First-principles data

| Crystal | Space group | System | experiment | Theory | Remark | Computed energy gap [eV] |
|---|---|---|---|---|---|---|
| rhombohedral ordered Mg$_{0.5}$Hg$_{0.5}$O | R-3m | - | - | G0W0 with spin-orbit coupling | - | 3.43 |
| β-magnesium molybdate | - | - | optical gap 4.97 eV (the energy at which the edge's Urbach tails converge, from 100 to 500 K, by optical absorption, on a single crystal) | HSE | - | 5.39 |
| monoclinic Sc$_{2}$GeO$_{5}$ | C2/c | - | - | DD-r2SCANH with spin-orbit coupling | - | 7.53 |
| orthorhombic Ca$_{3}$SbAs | Pmmn | - | - | HSE | - | 1.24 |
| Au(NO2)(NO3)4 | P21/c | start: r²SCAN | - | GW (G0W0 from r2SCAN) | - | 5.26 |
| kesterite Ag$_{2}$ZnSiSe$_{4}$ | - | - | - | HSE06+D3 | - | 2.11 |
| rhombohedral Ag$_{7}$In$_{6}$ | R-3m | - | - | r²SCAN | - | 0.00 |
| monoclinic K$_{4}$As$_{2}$Se$_{5}$ | P2$_{1}$/c | - | - | HSE | - | 2.06 |
| triclinic ordered Ca$_{4}$Zr$_{0.125}$Ti$_{0.875}$N$_{4}$ | P1 | - | - | r2SCANh | - | 2.47 |
| tetragonal BaGaAlS$_{4}$ | P4/nbm | - | - | HSE | - | 3.81 |
| monoclinic CdPSe$_{2}$S | C2/m | - | - | HSE06+D3 | - | 2.37 |
| orthorhombic Mg$_{15}$SnSe$_{8}$S$_{8}$ | Fmm2 | - | - | r2SCANh | - | 2.28 |
| hexagonal HeSr$_{6}$Pt$_{21}$Ga$_{36}$ | P-6 | without spin polarization | - | r²SCAN | - | 0.00 |
| cubic Mg$_{4}$Al$_{6}$O$_{12}$S | I-43m | - | - | r²SCAN | - | 4.81 |
| triclinic Al$_{7}$RhRu$_{8}$O$_{32}$ | P-1 | - | - | r²SCAN | - | 0.00 |
| trigonal Ge$_{2}$As$_{2}$Se$_{5}$ | P-3m1 | - | - | r²SCAN | - | 0.60 |
| AgMgGaTe3 | C2221 | - | - | HSE | - | 1.72 |
| rhombohedral Sc$_{3}$InS$_{6}$ | R3 | - | - | HSE | - | 2.40 |
| monoclinic Zn$_{16}$Si$_{17}$Sb$_{31}$ | C2 | without spin polarization | - | HSEsol | - | 0.00 |
| tetragonal MgBeSi$_{2}$N$_{4}$ | I-4 | - | - | DD-r2SCANH | - | 5.60 |
| cubic distrontium silicide | Fm-3m | - | - | HSE | - | 0.77 |
| thortveitite-type Ca2As2O7 | C2/m | - | - | r²SCAN | - | 4.47 |
| tetragonal Ag$_{2}$HgSiSe$_{4}$ | I-42m | start: HSE06 | - | GW (G0W0 from HSE06) | - | 1.17 |
| ScNbO4 | Cmc21 | - | ScNbO4 (monoclinic wolframite-type, P2/c): band gap 4.8 eV (powder, UV-vis diffuse reflectance) | r²SCAN | - | 3.55 |
| orthorhombic NaNb$_{3}$O$_{6}$ | Immm | - | - | HSE | - | 0.29 |
| tetragonal FeIrO$_{4}$ | I4$_{1}$md | - | - | HSE | - | 0.57 |
| monoclinic HfNb$_{3}$N$_{6}$ | P2$_{1}$/m | - | - | r²SCAN | - | 0.00 |
| BaCa3Zr4O12 | P4/mmm | - | - | HSE | - | 4.71 |
| orthorhombic Cu$_{3}$TaSe$_{2}$S$_{2}$ | Cmm2 | - | - | HSE06+D3 | - | 2.57 |
| GaSiSe3 | P-31m | - | - | r2SCAN+rVV10 | - | 1.17 |
| Li3NdP2 | P-3m1 | - | - | HSE | 4f levels left out | 0.63 |
| hexagonal Ba$_{3}$SrSb$_{2}$O$_{9}$ | P6$_{3}$/m | - | - | DD-r2SCANH with spin-orbit coupling | - | 6.63 |